Calculated properties

At the HLE17 level, wolframite-type nickel(II) molybdate shows a total magnetic moment per atom of 0.33 μB/atom. At the r²SCAN level, rhombohedral BiFeO3 in R3c (+3.6% shear strain between [1-100] and [11-20]) shows a total magnetic moment per atom of 0.00 μB/atom. As measured, BiFeO3 (perovskite) has a saturation moment per atom of 0.01 μB (in a saturating field, 5 K, weak ferromagnetism of canted antiferromagnet, epitaxial film, SQUID magnetometry). At the HSE12 level, CoPd4In3 in P2/m (+1.6% biaxial strain in the (001) plane) shows a total magnetic moment per atom of 0.00 μB/atom. According to GGA-PBEsol, FeMg6Ge2 in P-62m (-4.5% biaxial strain in the (11-20) plane, other dimensions held) has a total magnetic moment per atom of 0.16 μB/atom. According to GGA-PBEsol, Mg2LaSmCu4 in P-6m2 (+0.5% uniaxial strain along [0001]) has a total magnetic moment per atom of 0.76 μB/atom. At the TPSS level, HfTiF6 in Fm-3m shows a total magnetic moment per atom of 0.25 μB/atom. At the DFT-LDA level, GaRuMnNb in No. 216 ((001) plane strained biaxially by -1.5%) shows a total magnetic moment per atom of 0.19 μB/atom. At the DFT-LDA level, PtCo4Mo in No. 216 ((001) plane strained biaxially by +2%) shows a total magnetic moment per atom of 0.40 μB/atom. At the PBEsol+SOC level, TaMn2Ga in P4/mmm (+1.2% biaxial strain in the (001) plane) shows a total magnetic moment per atom of 0.51 μB/atom. At the TASK level, Ir2NpGe2 in No. 139 shows a total magnetic moment per atom of 0.88 μB/atom. According to BEEF-vdW, PtVTiS6 in No. 8 (ε_biax = -3% in the (010) plane, all other strains zero) has a total magnetic moment per atom of 0.11 μB/atom. At the DFT-LDA level, Mg5Ni3O8 in R-3m (spins parallel) shows a total magnetic moment per atom of 0.38 μB/atom. According to r²SCAN, EuRbSe2 in No. 166 has a total magnetic moment per atom of 1.50 μB/atom. According to GGA-PBEsol, Pu2O3 in P-3m1 (+2.4% uniaxial strain along [11-20]) has a total magnetic moment per atom of 2.00 μB/atom. At the HISS level, vanadium monocarbide in No. 187 shows a total magnetic moment per atom of 0.47 μB/atom. According to TM, RhNi2Cr in No. 123 has a total magnetic moment per atom of 0.35 μB/atom. At the HSEsol level, inverse Heusler AlCoMn2 (remark: doubtful) shows a total magnetic moment per atom of 0.50 μB/atom. When it is measured, the saturation moment per atom is 0.5 μB (polycrystal, 5 K, SQUID magnetometry). At the HSE level, wolframite-type iron orthoniobate ((001) plane strained biaxially by -2%) shows a total magnetic moment per atom of 0.83 μB/atom. At the r2SCAN-L level, VNbO4 in No. 26 shows a total magnetic moment per atom of 0.33 μB/atom. According to WC, HfTa2Fe3 in P4/mmm (on the lattice of NbTa2Fe3) has a total magnetic moment per atom of 0.31 μB/atom. At the r²SCAN level, Fe7InN2 in Fm-3m (+1.5% biaxial strain in the (001) plane, other dimensions held) (remark: doubtful) shows a total magnetic moment per atom of 1.73 μB/atom. At the r²SCAN level, SrFe2Se4 in I4/m (+2.4% biaxial strain in the (001) plane) shows a total magnetic moment per atom of 0.86 μB/atom. At the r2SCAN-L level, hcp nickel shows a total magnetic moment per atom of 0.66 μB/atom. Measurements on Ni (fcc, Fm-3m) find a saturation moment per atom of 0.61 μB (0 K). According to r²SCAN, HgAgCr4Se8 in No. 216 (ferromagnetic alignment) has a total magnetic moment per atom of 0.81 μB/atom.